First-principles data

## α-quartz SiO$_2$ [No. 154]
r²SCAN results
remark: without LO-TO splitting
maximum zone-center phonon frequency (no LO-TO splitting): 1163 cm-1
experiment: highest zone-centre phonon = 1157 cm⁻¹ (1.5 K, infrared reflectivity fit)

## SnZn3Se3Te [R3m]
r²SCAN results
remark: without LO-TO splitting
maximum zone-center phonon frequency (no LO-TO splitting): 217 cm-1

## GePb2Te3 [P-3m1], at 4 GPa
PET-OMAD-S (machine-learned potential) results
remark: without LO-TO splitting
maximum zone-center phonon frequency (no LO-TO splitting): 155 cm-1

## ordered Hf$_{0.75}$Zr$_{0.25}$Se$_2$ [No. 164], at p = 2 GPa
rVV10 results
remark: without LO-TO splitting
maximum zone-center phonon frequency (no LO-TO splitting): 254 cm-1

## ordered ZnGa$_{0.5}$Al$_{0.5}$ [No. 12], at p = 4 GPa
r²SCAN results
remark: without LO-TO splitting
maximum zone-center phonon frequency (no LO-TO splitting): 287 cm-1

## HgIn$_4$Sb$_4$S [No. 160]
r²SCAN results
remark: without LO-TO splitting
maximum zone-center phonon frequency (no LO-TO splitting): 299 cm-1

## FeCr2S4 [C2/m]
GGA-PBEsol results
remark: without LO-TO splitting
maximum zone-center phonon frequency (no LO-TO splitting): 450 cm-1
experiment: FeCr2S4 (cubic spinel, Fd-3m): highest zone-centre phonon = 380 cm⁻¹ (single crystal, FIR reflectivity)

## MgSe [No. 136], shear strain of +2.25% between the [001] and [110] directions
r²SCAN results
remark: without LO-TO splitting
maximum zone-center phonon frequency (no LO-TO splitting): 316 cm-1

## Sr$_2$IrH$_5$ [No. 107]
DFT-LDA results
remark: without LO-TO splitting
maximum zone-center phonon frequency (no LO-TO splitting): 1973 cm-1

## Pb2SeTe [P4/nmm], +2.4% biaxial strain in the (001) plane
HSE results
remark: without LO-TO splitting
maximum zone-center phonon frequency (no LO-TO splitting): 127 cm-1

## cubic double perovskite Sr$_2$AlNbO$_6$, (001)-plane biaxial strain: -1%
GGA-PBEsol results
remark: without LO-TO splitting
maximum zone-center phonon frequency (no LO-TO splitting): 856 cm-1

## ZrCu$_2$Cd [No. 225], fixed ZrCu$_2$Ga cell
PET-OMAD-S (machine-learned potential) results
remark: without LO-TO splitting
maximum zone-center phonon frequency (no LO-TO splitting): 233 cm-1

## CaAgYZn [No. 99]
GGA-PBEsol results
remark: without LO-TO splitting
maximum zone-center phonon frequency (no LO-TO splitting): 179 cm-1

## La3CuSnSe7 [P63], -4.5% uniaxial strain along [11-20]
PET-MAD-S 1.6+D3(BJ) (machine-learned potential) results
remark: doubtful; without LO-TO splitting
maximum zone-center phonon frequency (no LO-TO splitting): 251 cm-1

## ordered Ba$_2$SnSe$_{0.5}$S$_{3.5}$ [No. 1]
PET-OMat-S (machine-learned potential) results
remark: without LO-TO splitting
maximum zone-center phonon frequency (no LO-TO splitting): 346 cm-1

## Sc3In2AlN6 [P-3m1]
GGA-PBEsol results
remark: without LO-TO splitting
maximum zone-center phonon frequency (no LO-TO splitting): 667 cm-1

## Mg$_2$Y$_3$Hf [No. 123]
HSE results
remark: without LO-TO splitting
maximum zone-center phonon frequency (no LO-TO splitting): 225 cm-1

## Ag$_4$ZrTe$_3$S [No. 8], fixed Ag$_4$TiTe$_3$S cell
HSE results
remark: without LO-TO splitting
maximum zone-center phonon frequency (no LO-TO splitting): 370 cm-1

## LaLuCu$_2$O$_2$S$_2$ [No. 99]
r²SCAN results
remark: without LO-TO splitting
maximum zone-center phonon frequency (no LO-TO splitting): 516 cm-1

## K4GaBr5 [I4]
GGA-PBEsol results
remark: without LO-TO splitting
maximum zone-center phonon frequency (no LO-TO splitting): 127 cm-1

## Zr$_2$Co$_2$Cu [No. 71]
HSE results
remark: without LO-TO splitting
maximum zone-center phonon frequency (no LO-TO splitting): 305 cm-1

## TiTaMoRu [No. 99]
GGA-PBEsol results
remark: without LO-TO splitting
maximum zone-center phonon frequency (no LO-TO splitting): 307 cm-1

## Sr2SnO4 [Cmce], -2% biaxial strain in the (100) plane
MACE-MPA-0+D3(BJ) (machine-learned potential) results
remark: without LO-TO splitting
maximum zone-center phonon frequency (no LO-TO splitting): 758 cm-1

## Y2ScPt6Pd3 [C2/m], +0.75% biaxial strain in the (010) plane
GGA-PBEsol results
remark: without LO-TO splitting
maximum zone-center phonon frequency (no LO-TO splitting): 219 cm-1

## MgHfFe4 [F-43m]
r²SCAN results
remark: without LO-TO splitting
maximum zone-center phonon frequency (no LO-TO splitting): 309 cm-1

## α-GeTe, shear strain of +2.25% between the [0001] and [1-100] directions
r²SCAN results
remark: without LO-TO splitting
maximum zone-center phonon frequency (no LO-TO splitting): 158 cm-1
experiment: unstrained GeTe (rhombohedral, R3m): highest zone-centre phonon = 123 cm⁻¹ (A1 mode, Raman)

## wurtzite BeTe [No. 186], at p = 2 GPa
HSE results
remark: without LO-TO splitting
maximum zone-center phonon frequency (no LO-TO splitting): 533 cm-1
experiment: BeTe (F-43m): highest zone-centre phonon = 461 cm⁻¹ (film, Raman scattering)

## NbVRh$_2$Pt$_2$Zn$_2$ [No. 21]
r²SCAN results
remark: without LO-TO splitting
maximum zone-center phonon frequency (no LO-TO splitting): 260 cm-1

## Cd5Se3Te2 [Imm2], -1.6% biaxial strain in the (010) plane
bond-order (force field) results
remark: without LO-TO splitting
maximum zone-center phonon frequency (no LO-TO splitting): 228 cm-1

## Au$_4$AgSn$_3$ [No. 25]
GGA-PBEsol results
remark: without LO-TO splitting
maximum zone-center phonon frequency (no LO-TO splitting): 176 cm-1

## CrB-type YGe, (001)-plane biaxial strain: +1.6%
PET-OMAD-S (machine-learned potential) results
remark: without LO-TO splitting
maximum zone-center phonon frequency (no LO-TO splitting): 204 cm-1

## FeAs$_2$ [No. 140]
HSE results
remark: without LO-TO splitting
maximum zone-center phonon frequency (no LO-TO splitting): 266 cm-1